{"compound": "Zn2SeTe", "space_group": "P3m1, No. 156", "system": "(0001) biaxial strain, ε = +2%", "method": "PBEsol+D3", "remark": "without LO-TO splitting", "ω_max(Γ) [cm^-1]": 228}
{"compound": "CuZn2O3", "space_group": "I-4m2, No. 119", "method": "MACE-MPA-0 (machine-learned potential)", "remark": "without LO-TO splitting", "ω_max(Γ) [cm^-1]": 473}
{"compound": "TlGaSeTe", "space_group": "Fmmm, No. 69", "method": "PET-OMat-S (machine-learned potential)", "remark": "without LO-TO splitting", "ω_max(Γ) [cm^-1]": 243}
{"compound": "RbMgF3", "space_group": "Pm-3m", "system": "on the lattice of CsMgF3", "method": "LDA", "remark": "without LO-TO splitting", "ω_max(Γ) [cm^-1]": 348}
{"compound": "In3Al3AsSb5", "space_group": "Pmm2, No. 25", "method": "MACE-MPA-0+D3(BJ) (machine-learned potential)", "remark": "without LO-TO splitting", "ω_max(Γ) [cm^-1]": 306}
{"compound": "Ba2ZrTiO6", "space_group": "Fm-3m, No. 225", "system": "7.5 GPa", "method": "PBE", "remark": "without LO-TO splitting", "ω_max(Γ) [cm^-1]": 802}
{"compound": "CuAu-ordered Ga2PAs", "space_group": "P-4m2, No. 115", "method": "GFN1-xTB (tight binding)", "remark": "without LO-TO splitting", "ω_max(Γ) [cm^-1]": 296}
{"compound": "willemite-II silicon nitride", "space_group": "I-43d, No. 220", "method": "WC", "remark": "without LO-TO splitting", "ω_max(Γ) [cm^-1]": 922, "observed": "Si3N4 (P63/m): highest zone-centre phonon = 1047 cm⁻¹ (Raman)"}